DFT results

[DFT (r2SCAN)] Cu3 Sb4 V2 [P63/mmc], -2.25% strain along the [1-100] axis, no transverse cell relaxation: average nearest-neighbor distance ⟨dNN⟩ = 2.605 Å, shortest Cu nearest-neighbour distance = 2.629 Å, longest Cu bond length in the first coordination shell = 2.852 Å
[DFT (PBE)] RhCo3 [P-6m2]: magnetization M = 0.00 μB/atom
[rev-vdW-DF2] hexagonal-diamond Ge [P63/mmc], uniaxial strain ε = +3% along [11-20]: volume = 24.7 Å³ per atom; vs experiment: unstrained Ge (Fd-3m): volume 22.64 Å³/atom (298 K, diffraction)
[revPBE] lonsdaleite Si: C33 = 202.5 GPa, C44 = 50.22 GPa
[PBE+D3(BJ)] tetragonal BiOCl [P4/nmm], under 2 GPa: relative change in volume ΔV/V0 = -3.192 %
[DFT (r2SCAN)] TaTi2C2Si [P3m1]: lattice parameter a = 3.101 Å, cell parameter along the c axis = 17.73 Å, mass density = 7.397 g/cm^3, average nearest-neighbor distance ⟨dNN⟩ = 2.230 Å, shortest Si nearest-neighbour distance = 2.648 Å, longest Si bond length in the first coordination shell = 2.687 Å
[TPSS] Ta2AsP [Imm2]: theoretical band-gap energy = 0.00 eV
[DFT (PBE)] ordered Ba0.5Sr0.5TiO3 [P4/mmm], +1.5% equibiaxial strain in (100), other strain components zero: theoretical smallest direct gap = 1.987 eV; vs experiment: Ba0.5Sr0.5TiO3 (alloy, Pm-3m): smallest direct gap 3.96 eV (film, optical transmittance)
[DFT (LDA)] B1 N2 Sb1 [P-6m2]: volume = 12.1 Å³ per atom
[DFT (PBE)] cubic BaZrO3: mass density = 6.042 g/cm^3, average nearest-neighbor distance ⟨dNN⟩ = 2.293 Å, lattice parameter a = 4.236 Å, ⟨dNN⟩ (Zr site, 6-fold coordination) = 2.118 Å; vs experiment: density 6.26 g/cm³ (cubic, theoretical density), a = 4.192 Å (cubic perovskite, powder, 300 K, X-ray diffraction)
[DFT (LDA)] tetragonal CsO2 [I4/mmm]: mean density of states in a window of roughly ±0.2 eV centred on EF = 2.024 states/eV per atom, mean Fermi velocity ⟨vF⟩ = 1.056 10⁵ m/s
[DFT (LDA)] ordered TlCl0.5I0.5 [Amm2]: heat of formation = -0.97 eV/atom